Q: What does DFT-r2SCAN give for a neutral Al antisite on the In site (site 2 of 4) in In₂Al₂N₃As in Pm (32 atoms per supercell, pure elements as reference)?
A: The energy of formation is -1.98 eV.

Task: estimate the DFT-PBEsol result for IrSn4 in P4/nbm.
Answer: unit cell dimension a 6.334 angstrom, unit-cell parameter c 5.667 angstrom, density 9.744 g/cm³, average nearest-neighbour interatomic distance 2.753 angstrom and shortest interatomic contact 2.753 angstrom

Q: What does r²SCAN+SOC give for the (110) surface of Pd2AgSn in Fm-3m (9.0 Å film)?
A: The surface energy σ is 1.03 J m-2.

Task: estimate the DFT-PBEsol result for an In₃PAs₂(1 0 0) slab in Imm2 (4.3 Å thick).
Answer: IP 5.20 eV

Q: What does DFT-r2SCAN give for a neutral F vacancy defect (site 3 of 3) in CsHPtF₆ in C2 (36-atom simulation cell)?
A: The calculated largest Eg near the Fermi energy is 2.250 eV and the calculated energy separation between the highest filled and lowest empty states is 0.476 eV.

Task: estimate the PET-OMat-S (machine-learned potential) result for Co2Ge3Si in Aem2.
Answer: V/N 14.2 A^3/atom

Task: estimate the vdW-DF result for CaPd₆Bi in P4/mmm.
Answer: density of states within about 0.4 eV of the Fermi energy 0.467 states/eV per atom

Task: estimate the DFT-PBEsol result for the (010) surface of RhNbO4 in P2/c (11.4 Å film).
Answer: surface energy σ 1.58 J m-2

Q: What does vdW-DF-C09 give for a (100) film of Y2Ni2Sn (about 7 Å thick (on the ordered crystal's own axes))?
A: The density of states within about 0.2 eV of the Fermi energy is 0.720 states/eV per atom.

Task: estimate the r²SCANh result for BaCaMgMoO₆ in F4̄3m.
Answer: calculated bandgap 3.25 eV

Task: estimate the DFT-PBEsol result for Pb substituting for V in scheelite-type ScVO4 in I41/a (25% Pb).
Answer: calculated largest Eg near the Fermi energy 2.198 eV and calculated energy separation between the highest filled and lowest empty states 0.000 eV
In the lab, undoped ScVO4 (I41/amd) shows an optical gap of 3.49 eV (77 K, lowest band of the luminescence excitation spectrum).

Q: What does LAK give for Hf₂ZrW₃N₆ in P3 (remark: doubtful: it includes the strain energy of another functional's geometry)?
A: The formation energy from the elements is -1.05 eV per atom.